Simulation summary

crystal & space group & theory & remark & result & lab value \\
\hline
HgCl2 (mercury dichloride) & Pnma & BLYP & it relaxed far from the starting structure & formation enthalpy -0.6 eV atom⁻¹ & formation enthalpy -224.3 kJ/mol, or -0.7749 eV/atom (orthorhombic) \\
rhombohedral antimony tritelluride & - & r2SCAN+D3 & - & isotropic modulus of rigidity 20.2 GPa; aggregate Young's modulus 49.6 GPa; Poisson's ratio of a randomly oriented polycrystal 0.228; elastic tensor component C11 77.0 GPa; elastic tensor component C12 18.8 GPa; elastic tensor component C13 18.0 GPa & shear modulus 18 GPa (polycrystal, 300 K, resonant ultrasound), Young's modulus 45 GPa (polycrystal, 300 K, resonant ultrasound) \\
rutile cobalt difluoride & - & rVV10 & - & isotropic modulus of rigidity 32.7 GPa; aggregate Young's modulus 89.3 GPa; Poisson's ratio of a randomly oriented polycrystal 0.366; elastic tensor component C11 124 GPa; elastic tensor component C12 104 GPa; elastic tensor component C13 90.9 GPa & shear modulus 39.22 GPa (rutile, 298 K, Hill average from single-crystal elastic constants, resonance), Poisson's ratio 0.347 (rutile, 298 K, Hill average from single-crystal elastic constants, ultrasonic pulse) \\
tetragonal barium tungsten oxide & - & r2SCAN+D3 & - & isotropic modulus of rigidity 26.9 GPa; aggregate Young's modulus 71.1 GPa; Poisson's ratio of a randomly oriented polycrystal 0.320; elastic tensor component C11 102 GPa; elastic tensor component C12 60.9 GPa; elastic tensor component C13 46.0 GPa & - \\